First-principles data

| Crystal | Symmetry | System | Method | Remark | Mean atomic volume [Å3/atom] | experiment |
|---|---|---|---|---|---|---|
| ordered WSe0.5Te1.5 | P3m1 | - | PBE+D3(BJ) | - | 23.1 | - |
| Sr2HfZrO6 | P4/mmm | at 5 GPa | SevenNet-l3i5 (machine-learned potential) | - | 14.1 | - |
| CoCu | P-6m2 | +0.75% biaxial strain in the (10-10) plane | MACE-MPA-0 (machine-learned potential) | - | 11.5 | - |
| As2 Cd1 Mg1 O7 | C2 | - | DFT-PBEsol | - | 12.9 | - |
| Pb2FeCoO6 | Fm-3m | at 4 GPa | DFT (LDA) | - | 10.4 | - |
| fcc Ag | - | - | DFT-PBEsol | - | 16.6 | volume = 17.05 Å³/atom (293 K, diffraction) |
| Al1 Mg1 Na1 Se3 | C2/c | - | DFT-r2SCAN | - | 24.5 | - |
| Al2 As1 C1 Tl1 | P4mm | ε_biax = +2% in the (001) plane | DFT-PBEsol | - | 20.5 | - |
| Eu1 Zn3 | Fm-3m | - | DFT-PBEsol | - | 18.2 | - |
| H1 P1 Zn2 | P-6m2 | under 2 GPa pressure | DFT-r2SCAN | - | 15.6 | - |
| ordered Mo0.5W0.5Te2 | C2/m | - | rev-vdW-DF2 | - | 25.4 | - |
| Ga2GeSiO7 | Cm | - | DFT (LDA) | doubtful: it relaxed to a cell whose proportions differ from the given one's by over 8% | 10.5 | - |
| Cu9 Ga2 Ni2 Sb1 | Amm2 | - | DFT-PBE | - | 12.9 | - |
| Co1 Ge2 Si2 W1 | P4/mmm | - | MACE-MPA-0 (machine-learned potential) | - | 13.6 | - |
| Nb1 O8 Ta2 Ti1 | Immm | - | DFT-PBEsol | - | 11.4 | - |
| α-AlF3 | R-3c | - | PET-OMat-S+D3(BJ) (machine-learned potential) | - | 11.0 | volume = 10.90 Å³/atom (diffraction) |
| chalcopyrite MgSiN2 | I-42d | -0.8% uniaxial strain along [001] | DFT-r2SCAN | - | 10.5 | - |
| Ba1 Mg1 O8 Pt6 | Pm-3 | - | DFT-PBE | - | 12.7 | - |
| W3Mo5N8 | C2/m | +2% uniaxial strain along [001] | DFT-r2SCAN | - | 10.1 | - |
| α-quartz SiO2 | P3121 | ε_biax = -2% in the (0001) plane | rev-vdW-DF2 | - | 11.9 | unstrained SiO2 (P3121): volume = 12.62 Å³/atom (diffraction) |
| FeCo9 | P-6m2 | - | EAM (force field) | - | 11.2 | - |
| Hf1 Mo1 N2 | P-3m1 | - | DFT-PBE | - | 11.0 | - |
| rock-salt ScN | Fm-3m | - | DFT-PBEsol | - | 11.1 | volume = 11.39 Å³/atom (diffraction) |
| ordered Ga1.5Al0.5O3 | Cm | - | DFT-PBEsol | - | 10.3 | - |